First-principles data

- ZnMgO2 (R-3m): DFT-HSE06 atomic volume 10 A^3/atom
- Cr9CoCa10O40 (I-4m2): r²SCAN+U (remark: the magnetic order is undecided) magnetic moment per atom 0.1 Bohr magnetons per atom
- Cu5Ge (C2/m): DFT-r2SCAN E_form 0.0 eV atom⁻¹
- Pd5La (P6/mmm), (10-12) surface plane: DFT-r2SCAN work function 4.1 eV
- Nb7PaBa8K8S32 (Pm): DFT-r2SCAN D_calc 3.28 g/cc, formation energy with respect to competing phases 35 meV per atom, atomization energy per atom 4.71 eV atom⁻¹
- Sr21B6N20 (Pm): DFT-r2SCAN D_calc 4.20 g/cc, atomization energy per atom 4.63 eV atom⁻¹
- W8Cu7PbO32 (C2): DFT-HSE06 D_calc 7.95 g/cc, formation energy with respect to competing phases 42 meV per atom
- BeMg15Si16As32 (P-4): r²SCANh magnetic moment per atom 0.0 Bohr magnetons per atom
- HeY2Si2O7 (C2): DFT-r2SCAN atomic volume 12 A^3/atom
- CsC8 (P6/mmm), (0001) surface: r²SCAN+rVV10 surface energy 0.3 J m-2
- AlCd2RbTe4 (I-42m): r²SCAN+rVV10 magnetic moment per atom 0.0 Bohr magnetons per atom
- Lu7RhGe4O20 (P1): DFT-r2SCAN magnetic moment per atom 0.0 Bohr magnetons per atom
- cubic spinel zinc indate, (2 1 0) surface plane: DFT-r2SCAN surface energy 1.3 J m-2
- Sn4TeS3 (R3), (10-11) surface plane: r²SCAN+rVV10 surface energy 0.3 J m-2
- TiHf2O6 (P2_1/c): DFT-r2SCAN D_calc 8.43 g/cc, atomization energy per atom 7.44 eV atom⁻¹
- Si6O11S2 (C2): DFT-r2SCAN E_form -2.6 eV atom⁻¹
- Ta4CaC5 (R-3m): DFT-PBEsol D_calc 11.70 g/cc, formation energy with respect to competing phases 86 meV per atom, electronic density of states at the Fermi level N(EF) 0.21 per eV per atom
- D03 CoFe3, (3 3 1) surface plane: DFT-r2SCAN work function 4.4 eV
- Pd7Zn6PbF42 (P1): r²SCAN0 E_form -2.0 eV atom⁻¹
- Rh6Na11KF36 (P321), (0001) surface plane, alternative slab cut: DFT-r2SCAN (remark: may be polar) surface energy 0.4 J m-2
- monoclinic yttria: DFT-HSE06 calculated minimum direct band gap 5.83 eV [experiment: Y2O3 (bixbyite, Ia-3): band gap = 5.5 eV]
- B4AsP3 (P-43m): r²SCAN+rVV10 compression modulus 164 GPa
- AlGaS3 (Cmc2_1): r²SCAN+rVV10 sliding barrier ΔE_slide 3.61 meV/Å^2, energy barrier for interlayer sliding at the more resistant gap if two exist 3.61 meV/Å^2
- langasite-type BNGS: DFT-HSE06 calculated minimum direct band gap 5.31 eV